Simulation summary

crystal	symmetry	theory	volume per atom [Å^3/atom]	measured
Hf5N4	P-3m1	r²SCAN+D4	12.8	-
Hf3Cu4Si2	P-62m	r²SCAN	14.9	-
MoGa5	I4/mcm	r²SCAN	17.8	-
Cs2O	P4_2/mnm	r²SCAN	35.3	Cs2O (R-3m): volume 33.10 Å³/atom (diffraction)
AlTeI	Pnma	r²SCAN+rVV10	36.7	-
ScCrS3	P6_322	HSE	19.1	-
MgBe2Ta6O11	P-3m1	r²SCAN	10.8	-
Cu7Ni4Ti2VO14	C2/m	r²SCAN+U	11.1	-
Co2Ni3Ag7Al4Ge2	P4/mmm	r²SCAN	14.3	-
WNiB	Cmcm	GGA-PBEsol	10.3	-
W3O5(PO4)2	P2_1/c	r²SCAN+rVV10	13.8	W3O5(PO4)2 (Pnma): volume 13.77 Å³/atom (diffraction)
Cs2Cd(SeO3)2	R-3m	HSE	19.1	volume 18.52 Å³/atom (298 K, diffraction)
ordered K0.5Na0.5TaO3	R3	r²SCAN+rVV10	12.4	-
Ni2Al5Te2	P-3m1	r²SCAN+rVV10	19.7	-
CuScS2	P3m1	r²SCANh	18.2	volume 18.40 Å³/atom (diffraction)
In3S2	C2/m	r²SCAN	28.5	-